{"compound": "InK3P2", "space_group": "Ibam, #72", "method": "DFT-HSE06", "calculated direct gap Eg^dir [eV]": 1.65}
{"compound": "LuCs2F5", "space_group": "Amm2, #38", "method": "DFT-HSE06", "calculated direct gap Eg^dir [eV]": 8.35}
{"compound": "ZrBaN2", "space_group": "R-3m, #166", "method": "DFT-HSE06", "calculated direct gap Eg^dir [eV]": 0.81, "observed": "ZrBaN2 (P4/nmm): smallest direct gap 1.99 eV (298 K, diffuse reflectance)"}
{"compound": "CuBC4N4", "space_group": "P-43m, #215", "method": "DFT-HSE06", "calculated direct gap Eg^dir [eV]": 4.98}
{"compound": "LiNbO3-type ScFeO3", "method": "r2SCAN+U", "calculated direct gap Eg^dir [eV]": 3.03}
{"compound": "Ba6CdSn3Nb2O18", "space_group": "P-3m1", "method": "DFT-HSE06", "calculated direct gap Eg^dir [eV]": 3.91, "calculated energy gap including spin-orbit interaction [eV]": 3.91}
{"compound": "CaMg2As2", "space_group": "P-3m1", "method": "DFT-HSE06", "calculated direct gap Eg^dir [eV]": 2.37, "mass density [g/cm³]": 3.39, "E_compound − E_competing phases [meV per atom]": -106, "observed": "density 3.4 g/cm³ (Al2CaSi2 type, X-ray density)"}
{"compound": "GeCl2", "space_group": "P-3, #147", "method": "DFT-HSE06", "calculated direct gap Eg^dir [eV]": 3.61}
{"compound": "Sr2Ti3O8", "space_group": "C2/m", "method": "DFT-HSE06", "calculated direct gap Eg^dir [eV]": 4.66}
{"compound": "K4H4O", "space_group": "Cm, #8", "method": "DFT-HSE06", "calculated direct gap Eg^dir [eV]": 4.89}
{"compound": "L-SbOF", "method": "DFT-HSE06", "calculated direct gap Eg^dir [eV]": 4.55}
{"compound": "Cd2PI", "space_group": "Pmc21, #26", "method": "HSE06+D3", "calculated direct gap Eg^dir [eV]": 2.30, "mass density [g/cm³]": 5.24, "E_compound − E_competing phases [meV per atom]": 38}